* Hf2TiO5 [Cmc21], at 8 GPa: DFT-PBEsol (remark: doubtful) volume per atom 12.2 Å³/atom
* RbPbBr3 [R-3c]: DFT-HSE06 volume per atom 40.0 Å³/atom
* calcium ferrite-type CaAl2O4 [Pnma], at 8 GPa: DFT-PBEsol volume per atom 9.1 Å³/atom [measured: CaAl2O4 (P21/c) at ambient pressure: volume = 12.73 Å³/atom (diffraction)]
* A-type Y2O3 [P-3m1], uniaxial [1-100] strain of -1.2%: DFT-PBEsol volume per atom 13.2 Å³/atom [measured: unstrained Y2O3 (Ia-3): volume = 14.87 Å³/atom (diffraction)]
* ilmenite-type ZnGeO3: rigid-ion Morse (force field) volume per atom 9.7 Å³/atom
* TaNbO5 [Pm], at 5 GPa: DFT-r2SCAN volume per atom 13.5 Å³/atom
* RuCo3NiAg3 [P1], P1 order with 47% unlike pairs: DFT-r2SCAN (remark: doubtful) volume per atom 13.8 Å³/atom
* TaNbCo6 [Pmm2]: DFT-HSE06 volume per atom 13.0 Å³/atom
* SrAl2SnO6 [P-3m1]: MACE-MPA-0+D3(BJ) (machine-learned potential) volume per atom 12.1 Å³/atom
* Cs4AuH3 [Fmmm]: DFT-PBEsol volume per atom 34.8 Å³/atom
* CS2 [Cmce], at p = 0.5 GPa: DFT (LDA) (remark: doubtful: it relaxed to a cell whose proportions differ from the given one's by over 8%) volume per atom 21.0 Å³/atom
* SrMgF4 [I4_1/a]: DFT-PBEsol volume per atom 14.0 Å³/atom [measured: SrMgF4 (P21): volume = 13.31 Å³/atom (298 K, diffraction)]
* Ti2RuNiP2 [I-42d]: DFT-PBEsol volume per atom 14.4 Å³/atom
* Ag [Im-3m], uniaxial [001] strain of +1.2%: DFT (LDA) volume per atom 16.3 Å³/atom [measured: unstrained Ag (Fm-3m): volume = 17.05 Å³/atom (293 K, diffraction)]
* Ge [P4_32_12]: r²SCAN+rVV10 volume per atom 20.7 Å³/atom [measured: volume = 20.45 Å³/atom (diffraction)]
* Mg3Hg4Se2Te5 [R3m]: SevenNet-0 (machine-learned potential) volume per atom 33.6 Å³/atom